First-principles data

compound & space group & system & theory & result & lab value \\
\hline
ordered Mg0.5Zn0.5Se & P3m1 & at 4.5 GPa & PET-MAD-S 1.6 (machine-learned potential) & average volume per atom 22.8 Å³/atom & - \\
hexagonal CoMnGe & - & - & HSE & electronic DOS in a window of about ±0.2 eV centered on the Fermi energy 0.309 states/eV per atom; spin polarization near EF -20.70 %; largest atomic spin magnetic moment 3.973 μ_B & ordered moment 2.4 μB (hexagonal Ni2In-type, for Mn, NMR) \\
IrNi3La4 & Pm & - & r²SCAN & theoretical density 7.070 g/cm3; mean distance to the closest neighbouring atom 2.667 Å; a-axis length 7.109 Å; b-axis lattice constant 4.140 Å; lattice parameter c 7.752 Å; β (conventional cell) 108.0 degrees & - \\
Pb3Sn2S2Se3 & R3m & -1% biaxial strain in the (11-20) plane & r2SCAN+rVV10 & energy difference ΔE with respect to the unstrained lattice 1.769 meV atom⁻¹; average in-plane stress (tensile positive) -1.079 GPa & - \\